Calculated properties

La2GeI2 in R-3m by r2SCAN+D4 → volume 38.1 Å³ per atom; vs measured: volume = 37.51 Å³/atom (diffraction)
GeMnY in Pnma, #62 by PBE → volume 19.4 Å³ per atom; vs measured: volume = 19.69 Å³/atom (diffraction)
ThCo4B in P6/mmm by r²SCAN → volume 12.6 Å³ per atom
L12 MnPt3 in Pm-3m by r²SCAN → volume 14.9 Å³ per atom; vs measured: volume = 14.80 Å³/atom (diffraction)